Calculated properties

DFT-r2SCAN run on ThPd (space group Pnma) (remark: metallic, and in good metals electrons carry most of the heat) finished: bulk over shear modulus = 5.73, longitudinal sound speed = 3.37 km/s, transverse sound speed = 1.27 km/s, mean sound speed = 1.44 km/s, Debye temperature = 148 K, minimum lattice thermal conductivity = 0.39 W/(m K)
DFT-r2SCAN run on Mg₆CuIn₃ (space group No. 11) finished: nearest neighbours (Cu–In) = 2.60 Å, nearest neighbours (Mg–Cu) = 2.65 Å, nearest neighbours (Mg–In) = 2.92 Å, nearest neighbours (Mg–Mg) = 3.01 Å
DFT-r2SCAN run on Ca₂IrCuGa (space group No. 44) finished: electrons per atom (filled shells, Ir 5d) = 8.5, band centre from the Fermi level (filled shells, Ir 5d) = -2.35 eV, electrons per atom (filled shells, Cu 3d) = 9.8, band centre from the Fermi level (filled shells, Cu 3d) = -3.20 eV, electrons per atom (filled shells, Ga 4s) = 1.5, band centre from the Fermi level (filled shells, Ga 4s) = -6.62 eV
DFT-r2SCAN run on SmAlGe (space group No. 109) finished: plasma frequency = 1.17 eV, rms Fermi velocity = 5.15 ×10⁵ m/s, resistivity times mean free path = 199 ×10⁻¹⁶ Ω m², lowest plasma frequency = 0.88 eV, highest plasma frequency = 1.29 eV, resistivity times mean free path along best axis = 172 ×10⁻¹⁶ Ω m²
DFT-r2SCAN run on HfAgIn₂ (space group No. 123) finished: interband ε2 (3 eV) = 13, interband ε2 (5 eV) = 12
DFT-r2SCAN run on BaZn₃Ge₂ (space group No. 12) finished: field gradient Vzz (Ba) = -1.57 ×10²¹ V/m², field gradient's asymmetry (Ba) = 0.44, quadrupole coupling size (Ba) = 8.97 MHz, highest NQR line (Ba) = 4.63 MHz
DFT-r2SCAN run on Pd3Bi2Sb2 (space group C2/m) finished: interband ε2 (0.5 eV) = 99, interband ε2 (0.75 eV) = 64, interband ε2 (1 eV) = 49, interband ε2 (1.25 eV) = 37, interband ε2 (1.5 eV) = 33, interband ε2 (2 eV) = 22
DFT-r2SCAN run on PtIn5 (space group P21/m) finished: absorption of a small sphere in water (400 to 700 nm) = 9.7 μm²/μm³, absorption of a small sphere in water (700 to 1350 nm) = 2.2 μm²/μm³
r2SCAN+rVV10 shifted to the HSE06 gap run on C₁₅H₁₁IO₂S (space group No. 2) finished: onset of direct absorption at 1 per μm = 3.49 eV, computed onset above band gap = 0.04 eV, onset of direct absorption at 10 per μm = 3.56 eV, direct absorption at 589 nm = 0.00 per μm, efficiency of an ideal solar cell 0.5 μm thick by direct absorption = 1.3 %
DFT-HSE06 run on In₂CrTeO₈ (space group No. 65) finished: computed band gap = 2.46 eV
DFT-r2SCAN run on La₃Ga₃Ge (space group No. 44) finished: nearest neighbours (Ga–Ge) = 2.49 Å, nearest neighbours (Ga–Ga) = 2.52 Å, nearest neighbours (La–Ga) = 3.21 Å, nearest neighbours (La–Ge) = 3.23 Å
DFT-r2SCAN run on Li₂DyTmSe₄ (space group No. 10) finished: distance to the next valence band = 0.01 eV
r2SCAN+rVV10 run on Sb4O5Cl2 (space group P21/c) finished: hole density of states mass = 0.60 m_e, effective density of valence states at 300 K = 1.2e+19 per cm³, distance to the next valence band = 0.46 eV
DFT-r2SCAN run on pyrite-type iron diselenide finished: shear modulus = 108 GPa, Young's modulus = 251 GPa, Poisson ratio = 0.16, density = 7.39 g/cm³, hydrostatic bulk modulus = 124 GPa, universal anisotropy index = 0.20; vs observed: density = 7.34 g/cm³ (dzharkenite, pyrite type, from X-ray cell); FeSe2 (marcasite-type orthorhombic, Pnnm): bulk modulus = 114.1 GPa (single crystal, 300 K, single-crystal X-ray microdiffraction in diamond anvil cell)
DFT-r2SCAN run on FeNi₂PtN (space group No. 123) finished: site moments (Fe) = 2.86 μB, site moments (Ni) = 0.45 μB, site moments (Pt) = 0.40 μB
DFT-r2SCAN run on La₃YIn₂ (space group No. 26) (remark: metallic, and in good metals electrons carry most of the heat) finished: bulk over shear modulus = 2.11, longitudinal sound speed = 3.30 km/s, transverse sound speed = 1.78 km/s, mean sound speed = 1.99 km/s, Debye temperature = 187 K, minimum lattice thermal conductivity = 0.38 W/(m K)